DFT results

rhombohedral ordered Sc0.75In0.25N in R-3m (+1.5% uniaxial deformation along [1-100], cell otherwise fixed) was studied in DFT-r2SCAN, where its computed electronic band gap equals 1.06 eV. Within PBE+D3(BJ), hexagonal Ga2NP in P-6m2 is found to have an average DOS within approximately ±0.2 eV of the Fermi level of 0.055 states/eV per atom. Mo2SSe3 in P2/m (+3% shear strain between [010] and [001]) was studied in PBE+D3(BJ), where its total energy per atom referenced to zero strain equals 1.190 meV/atom and its stress in shear equals 0.648 GPa. Within DFT-PBE, orthorhombic IrOS in Cmmm is found to have a cell volume per atom of 14.0 Å³/atom. Within rev-vdW-DF2, WTiSe2Te2 in P-6m2 (+0.5% biaxial strain in the (0001) plane) is found to have a lattice strain Δd/d0 of the (0001) planes of -0.383 %. Within SevenNet-l3i5 (machine-learned potential), trigonal ordered Sn0.125Si0.875C in P3m1 (remark: without LO-TO splitting) is found to have a highest optical phonon frequency at Γ of 898 cm⁻¹. B2 CuPd in Pm-3m (+2% biaxial strain in the (001) plane, other dimensions held) was studied in DFT-PBEsol (remark: doubtful), where its average DOS within approximately ±0.2 eV of the Fermi level equals 0.712 states/eV per atom. Within DFT-PBE, monoclinic LiNa2Sb3S6 in P2/m is found to have a ρ of 3.984 g/cm^3, an avg. NN distance rNN of 2.669 Å, an a of 6.702 Å, a lattice parameter b of 3.948 Å, a c-axis length of 9.630 Å and an angle between the a and c axes of the conventional cell of 92.76 degrees. Within B3PW91, rhombohedral ordered RuSn0.25Si0.75 in R3 (constrained to the Ru4GeSi3 lattice) (remark: doubtful: the step to a band edge, which was taken from another method's bands, may not hold here) is found to have a computed electronic band gap of 0.93 eV. Within DFT-PBEsol, Al5InN4As2 in Cm is found to have an a of 12.77 Å, a lattice parameter b of 3.451 Å, a c-axis length of 8.208 Å, a ρ of 4.312 g/cm^3, an avg. NN distance rNN of 2.026 Å and an angle between the a and c axes of the conventional cell of 104.0 degrees. hexagonal PdWGe in P-62m was studied in rSCAN, where its ΔEf equals 0.15 eV atom⁻¹. Within rSCAN, a 2D sheet of ZrTiPTe2 is found to have a work function φ of 5.15 eV. Within HSE03, SnSi5 in P21/m (-1% biaxial strain in the (001) plane) is found to have a computed electronic band gap of 0.49 eV. Within PET-OMat-S+D3(BJ) (machine-learned potential), trigonal Sn2TiS3Se3 in P3m1 (+2.4% (0001) biaxial strain, out-of-plane dimension fixed) is found to have a total energy per atom referenced to zero strain of 12.27 meV/atom and a mean in-plane normal stress in the tension-positive convention of 3.370 GPa. Within GFN1-xTB (tight binding), monoclinic Al2GaP3 in Cm (+3% uniaxial deformation along [001]) is found to have a total energy per atom referenced to zero strain of 7.739 meV/atom and a σ (uniaxial, tension positive) of 3.732 GPa. tetragonal AlMnBi2O6 in P4/mmm (at 8 GPa) was studied in DFT-HSE06, where its net magnetization equals 0.39 μ_B/atom. Within HSE06@PBE, InGa2AlO6 in Cm (at 12 GPa) is found to have a computed smallest direct gap of 4.222 eV. Within vdW-DF-cx, hexagonal ZrSSe in P-6m2 (remark: doubtful) is found to have an average DOS within approximately ±0.2 eV of the Fermi level of 0.238 states/eV per atom. Within DFT (LDA), epsilon-gallium(II) telluride in P-6m2 is found to have a ΔEf of -0.31 eV atom⁻¹. Experiment gives GaTe (C2/m) a formation enthalpy of -0.40835 eV/atom (298 K, calorimetry). A 2D sheet of P (elemental phosphorus) was studied in HSE06@PBE, where its ionisation energy equals 6.63 eV. Within PET-MAD-S 1.6 (machine-learned potential), GeSi3 in P2/m (+1.6% biaxial strain in the (001) plane) is found to have a cell volume per atom of 21.3 Å³/atom. Within DFT-PBE, monoclinic ZnGeO3 (zinc metagermanate) in C2/c (+2.4% uniaxial deformation along [001]) is found to have an electron effective mass m* of 0.29 mₑ. Within HSEsol, trigonal K2Sb2TiS6 in P-3 is found to have a computed electronic band gap of 1.39 eV. Within DFT-PBE, hcp metallic lithium in P6_3/mmc is found to have an average DOS within approximately ±0.2 eV of the Fermi level of 0.487 states/eV per atom, a Drude plasma energy ħω_p averaged over directions of 6.559 eV, a Drude plasma frequency for light polarized in the basal plane of 6.519 eV, a ħω_p,c of 6.637 eV, an orientationally averaged ρλ figure of merit of 9.567 10⁻¹⁶ Ω m² and an in-plane ρλ product of 9.584 10⁻¹⁶ Ω m². Experiment gives Li (Im-3m) a plasma energy of 6.4 eV (Drude fit to optical data). orthorhombic MoWSTe3 in Pmc2_1 (biaxial ε∥ = +2%, (001) plane) was studied in rev-vdW-DF2, where its cell volume per atom equals 24.5 Å³/atom. Within GFN1-xTB (tight binding), InGa2N3 in P3m1 (-1.2% uniaxial strain along [1-100]) is found to have a cell volume per atom of 14.2 Å³/atom. Within GFN1-xTB (tight binding), trigonal GeC (germanium carbide) in P3m1 is found to have a computed smallest direct gap of 3.017 eV. rhombohedral ordered KCl0.75Br0.25 in R-3m (biaxial ε∥ = +2%, (0001) plane) was studied in DFT-r2SCAN, where its orientationally averaged effective hole mass (harmonic average) equals 2.503 mₑ, its total energy per atom referenced to zero strain equals 1.982 meV/atom and its mean in-plane normal stress in the tension-positive convention equals 0.482 GPa. trigonal ordered Mg0.5Zn0.5O in P3m1 was studied in rigid-ion Morse (force field), where its cell volume per atom equals 11.8 Å³/atom. orthorhombic VCdO3 in Cmcm was studied in PBE0, where its maximum local spin moment equals 1.020 μB. HfTiSiGe in Pm was studied in PET-OMat-S (machine-learned potential), where its incompressibility equals 137 GPa. Within PBE+D3(BJ), rhombohedral Cu2Cl3 in R-3c (remark: doubtful: it includes the strain energy of another functional's geometry) is found to have a ΔEf of -0.53 eV atom⁻¹.